Simulation summary

When MgSSeSr (space group R3m) is calculated with DFT-PBEsol, the computed minimum direct band gap is 2.618 eV.

We ran DFT-r2SCAN on ZnO2 (space group Pa-3) and found that its computed minimum direct band gap is 2.933 eV.

We ran DSH on BrCd$_2$Cl$_3$O$_4$Pb$_4$ (space group P1) (ε$_{biax}$ = -0.75% in the (010) plane) and found that its computed minimum direct band gap is 4.271 eV.

When K2Au2TiSe4 (space group C222) (on the lattice of K2Ag2TiSe4) is calculated with B3PW91, the computed minimum direct band gap is 2.581 eV and the median photon energy of the optical transitions is 5.692 eV.

We ran HSE06@PBE on ZrO$_2$ (zirconium(IV) oxide) (space group Pnma) and found that its computed minimum direct band gap is 6.234 eV. When ZrO2 (monoclinic, P21/c) is measured, the smallest direct gap is 5.3 eV (electron energy loss spectroscopy).

When F$_8$Ga$_2$Pd (space group C2/m) (under 2 GPa) is calculated with rev-vdW-DF2, the computed minimum direct band gap is 0.381 eV.

When C$_9$H$_9$ClO$_3$ (space group P2$_1$) (under 1 GPa) is calculated with DFT (LDA), the computed minimum direct band gap is 2.780 eV.

We ran r²SCAN+D3(BJ) on C$_6$H$_6$N$_4$O$_2$ (space group P-1) (ε$_{biax}$ = +1% in the (100) plane) and found that its computed minimum direct band gap is 2.782 eV.